Calculated properties

Crystal & Symmetry & Case & Theory & Remark & Result & expt. \\
\hline
Co$_{2}$Ni$_{3}$Pt$_{5}$Cu$_{6}$ & P1 & - & r²SCAN & - & net magnetic moment 0.43 μB per atom & - \\
Hg2Zn3Se4Te & Imm2 & - & MACE-MPA-0 (machine-learned potential) & - & formation energy -0.47 eV per atom & - \\
chalcopyrite ZnSiP2 & I-42d & Rh substituting for Zn, 1 in 8 & HSE06 & - & calculated gap between filled and empty levels 0.000 eV & - \\
YPd$_{2}$Si$_{2}$ & I4/mmm & - & TASK & - & density of states within about 0.4 eV of the Fermi level 0.425 states/eV per atom & - \\
HfPd$_{4}$Au$_{4}$ & I4/mmm & (001) face, 7.8 Å slab & PBEsol & - & work function 4.74 eV & - \\
MoPt$_{3}$Cu$_{2}$ & P4/mmm & (110) face, 11.7 Å slab & vdW-DF & doubtful: it includes the strain energy of another functional's geometry & surface energy 1.92 J/m² & - \\
Ti2Ir & I4/mmm & (100) surface, 6.1 Å film & LDA & - & density of states within about 0.2 eV of the Fermi level 1.282 states/eV per atom & - \\
KMgCuS2 & P2/c & - & r²SCAN & - & calculated widest gap near the Fermi level 2.789 eV; calculated gap between filled and empty levels 2.789 eV & - \\
Ga2PAs & Pca21 & (110) surface, 9.6 Å film & TASK & - & electron affinity 3.87 eV & - \\
MnFe$_{3}$CoPd$_{2}$Ni & C2/m & - & HSE06 & doubtful: the run may have ended in a false, metastable or unconverged electronic or spin state & density of states within about 0.4 eV of the Fermi level 0.323 states/eV per atom; spin polarisation near the Fermi level -41.02 % & - \\
LaNiCu$_{2}$ & R3m & - & r²SCAN+rVV10 & - & volume 17.7 Å³ per atom & - \\
MgCd4O5 & I4/mmm & - & HSE06 & - & volume 12.4 Å³ per atom & - \\
β-platinum(IV) oxide & - & neutral vacant oxygen site, 24 atoms/cell & HSEsol & - & calculated widest gap near the Fermi level 1.212 eV; calculated gap between filled and empty levels 1.212 eV & PtO2 (P-3m1): band gap 1.3 eV (film, optical) \\
Sr$_{4}$GaBi & C2/c & lead-for-bismuth substitution, on 1 of 4 sublattice sites & LDA & doubtful: it includes the strain energy of another functional's geometry & substitution energy 0.75 eV & - \\
GaAlAsSb & Pmm2 & (100) face, 10.5 Å slab & PBEsol & - & surface energy 0.67 J/m² & - \\
Ni5SiSe2 & - & sheet & r²SCAN+rVV10 & - & work function 4.80 eV & - \\
In$_{3}$Te$_{2}$ & R$\bar{3}$m & (11$\bar{2}$0) face, 8.6 Å slab & vdW-DF3-opt1 & - & work function 4.46 eV & - \\
Fe2Pt5Ni3 & P4/mmm & (101) surface, 10.6 Å film & r²SCAN & - & net magnetic moment 1.13 μB per atom & - \\
Zr3IrNi2Zn3 & P-62m & Mn substituting for Ni, 1 in 6 & HSE06 & doubtful: it includes the strain energy of another functional's geometry & substitution energy 3.09 eV & - \\
IrNiGe$_{2}$ & Pmc2$_{1}$ & neutral vacant germanium site (next to 2 Ge, 2 Ir and 4 Ni), 32-atom supercell, referenced to the pure elements & PET-OMAD-S (machine-learned potential) & - & formation energy 2.70 eV & - \\
Ga$_{4}$PAsSb$_{2}$ & Amm2 & neutral native phosphorus interstitial, 32 atoms/cell & HSE06 & doubtful: a hybrid seldom loses a moment, so this one has probably kept a false state from its start & calculated widest gap near the Fermi level 0.592 eV; calculated gap between filled and empty levels 0.000 eV; net spin moment of the cell 0.000 μB; largest spin moment on one atom 0.000 μB & - \\
PdSn$_{2}$ & Fm$\bar{3}$m & neutral oxygen interstitial defect, 24 atoms/cell & PBEsol & - & density of states within about 0.4 eV of the Fermi level 0.383 states/eV per atom & - \\
Sn$_{2}$HgBi$_{2}$ & P$\bar{1}$ & (001) face, 11.5 Å slab & r²SCAN & - & density of states within about 0.2 eV of the Fermi level 0.468 states/eV per atom & - \\
W$_{2}$MoAl$_{3}$N$_{6}$ & P3m1 & neutral vacant aluminum site (site 2 of 3), 48 atoms/cell & PBEsol & - & density of states within about 0.4 eV of the Fermi level 0.404 states/eV per atom; spin polarisation near the Fermi level -0.76 % & - \\